Computed values

Task: estimate the HSE06 result for La2CdPtO6 (R-3) (-2.4% uniaxial strain along [1-100]).
Answer: mean atomic volume 13.7 Å³/atom

Q: What does PET-MAD-S 1.6 (machine-learned potential) give for BiCuAu₂ (No. 123)?
A: The B0 is 109 GPa.

Q: What does PBEsol give for AlCrTi₄N₂ (No. 187)?
A: The average DOS within approximately ±0.2 eV of the Fermi level is 0.672 states/eV per atom, the spin polarisation near the Fermi level is -2.09 % and the maximum spin magnetic moment on a single atom is 2.194 μB.

Task: estimate the optB86b-vdW+SOC result for Mn₄HfSc₅ (No. 123).
Answer: magnetization M 1.14 μB per atom

Q: What does PBEsol give for MgPb₃Se₄ (No. 166) (+0.75% uniaxial strain along [1-100])?
A: The mean atomic volume is 26.5 Å³/atom.

Q: What does PBEsol give for CoPt3 (Pm-3m) (+0.5% uniaxial strain along [001])?
A: The magnetization M is 0.71 μB per atom.
Experiment gives unstrained Co0.25Pt0.75 (Pm-3m) a saturation moment per atom of 0.61 μB.

Task: estimate the PBEsol result for Cu₂ScLuO₂Se₂ (No. 99) (-4.5% uniaxial strain along [110]).
Answer: mean atomic volume 14.7 Å³/atom

Task: estimate the WC result for Ga₂NiMn (No. 123) (on the lattice of MnPdGa2).
Answer: average DOS within approximately ±0.2 eV of the Fermi level 0.520 states/eV per atom, Fermi velocity averaged over the Fermi surface 3.638 10⁵ m/s, spin polarisation near the Fermi level -8.90 %, maximum spin magnetic moment on a single atom 2.506 μB, MCA energy (positive for easy-axis anisotropy) 0.128 meV/atom and MCA energy density (+ easy axis, − easy plane) 1.501 MJ/m³

Q: What does PET-OMat-S+D3(BJ) (machine-learned potential) give for Zn₄HgS₅ (No. 82)?
A: The formation energy from the elements is -0.73 eV per atom.

Task: estimate the PBEsol result for B1 InAs (at 4 GPa).
Answer: average DOS within approximately ±0.2 eV of the Fermi level 0.531 states/eV per atom and Fermi velocity averaged over the Fermi surface 8.755 10⁵ m/s

Q: What does HSE06+BSE give for scheelite-type BiAsO₄?
A: The BSE refractive index at 589 nm is 2.336.
Experiment gives it a refractive index of 2.2 (tetrarooseveltite, scheelite type, at 589 nm, mean index).

Task: estimate the r2SCAN+D3(BJ) result for Ag₄SeF₂ (No. 139).
Answer: mean atomic volume 20.3 Å³/atom

Task: estimate the HISS result for Fe6AlGe (P-6m2) (no spin).
Answer: average DOS within approximately ±0.2 eV of the Fermi level 0.719 states/eV per atom

Task: estimate the bond-order (force field) result for Zn₅Cd₂Te₇ (No. 160).
Answer: B0 47 GPa

Task: estimate the PET-OMat-S (machine-learned potential) result for NiB₄ (No. 166) (+1.6% biaxial strain in the (0001) plane).
Answer: ΔE vs. the undeformed cell 4.813 meV/atom and average of the two in-plane principal stresses (tension taken as positive) 6.620 GPa

Q: What does r2SCAN give for Ba2CoAuN (P4/mmm) (-1% biaxial strain in the (001) plane)?
A: The average DOS within approximately ±0.2 eV of the Fermi level is 0.438 states/eV per atom and the average of the two in-plane principal stresses (tension taken as positive) is -1.435 GPa.

Task: estimate the PBEsol result for Nb3Pt5 (P4/mmm).
Answer: formation energy from the elements -0.63 eV per atom

Task: estimate the RPA@r2SCAN result for NiGe (No. 198).
Answer: formation energy from the elements -0.08 eV per atom

Task: estimate the optB86b-vdW result for Cd₂MgSSe₂ (No. 8).
Answer: effective mass of electrons 0.13 m0

Q: What does PBEsol+D3(BJ) give for CdSnBi2 (Fm-3m) (at 3 GPa)?
A: The average DOS within approximately ±0.2 eV of the Fermi level is 0.562 states/eV per atom and the Fermi velocity averaged over the Fermi surface is 8.883 10⁵ m/s.

Q: What does HSE06 give for Zn₂Os₂LaC (No. 123) (remark: without LO-TO splitting)?
A: The highest phonon wavenumber at q = 0 (without LO–TO splitting) is 522 cm-1.

Q: What does PBEsol+DMFT give for InCoMn₂ (No. 216) (+2.4% biaxial strain in the (001) plane)?
A: The theoretical E_gap is 0.00 eV.

Task: estimate the rVV10 result for C₂H₉N₄O₄P (No. 9) (remark: doubtful).
Answer: effective mass of electrons 3.01 m0

Q: What does optPBE-vdW give for Be4OsGe (F-43m) (on the lattice of Be4FeGe)?
A: The B0 is 243 GPa.

Task: estimate the r2SCAN result for MgCaGe (No. 189) (+0.8% uniaxial strain along [0001]) (remark: doubtful: the gap is so narrow that the bands may be crossed or inverted).
Answer: theoretical E_gap 0.06 eV

Task: estimate the r2SCAN result for Cd2MnPN4 (Fmm2).
Answer: polycrystalline transverse sound velocity 3.306 km s⁻¹ and Debye temperature (elastic) 475.0 K

Q: What does PBEsol give for Sn₂LaNaO₆ (No. 123) (remark: doubtful)?
A: The direction-averaged hole mass mh (harmonic mean) is 1.870 m0.

Q: What does HSE06 give for Au₆Ag₂GeSb (No. 5)?
A: The formation energy from the elements is 0.04 eV per atom.

Q: What does r2SCAN give for NiCoHfSc (No. 216)?
A: The mean atomic volume is 15.4 Å³/atom.

Q: What does WC give for Sn₂CaTe₃ (No. 71) (remark: doubtful)?
A: The direction-averaged hole mass mh (harmonic mean) is 0.108 m0.

Q: What does optB88-vdW give for GaSb₃S₃Te₃ (No. 6)?
A: The theoretical E_gap is 0.00 eV.

Q: What does r2SCAN give for SnAg₅ (No. 155)?
A: The mean atomic volume is 18.2 Å³/atom.